Calculated properties

AlTi2ScN [P4/mmm] was studied in r²SCAN, where its atomic volume equals 14.9 Å³ per atom.
Within r²SCAN, Mg3Pt3In [R-3m] is found to have an atomic volume of 18.1 Å³ per atom.
Within r2SCAN+U, PuTl3Na3I8 [R-3m] is found to have an atomic volume of 41.2 Å³ per atom.
Within r2SCAN+U, FeGeO3 [C2/c] is found to have an atomic volume of 12.4 Å³ per atom. When it is measured, the volume is 11.40 Å³/atom (diffraction).
Within r²SCAN, In3Pd2Zr3 [P-62m] is found to have an atomic volume of 20.5 Å³ per atom.
Within r2SCAN+rVV10, C24H18Cl4N2O8 [P-1] is found to have an atomic volume of 10.2 Å³ per atom.
Cu2PdRhSc4 [R-3m] was studied in r²SCAN, where its atomic volume equals 17.1 Å³ per atom.
Within r²SCAN, RhPdCuGa [F-43m] is found to have an atomic volume of 13.3 Å³ per atom.
Within r2SCAN+rVV10, C12H12F12 [P-1] is found to have an atomic volume of 9.1 Å³ per atom. Measurements on it find a volume of 10.16 Å³/atom (293 K, diffraction).
Zn4Cu7Pt [P-1] was studied in r²SCAN, where its atomic volume equals 12.5 Å³ per atom.
Within r2SCAN+rVV10, HgAs2 [P21/c] is found to have an atomic volume of 26.4 Å³ per atom.
Within r²SCAN, Al10Cr [Fd-3m] is found to have an atomic volume of 16.5 Å³ per atom.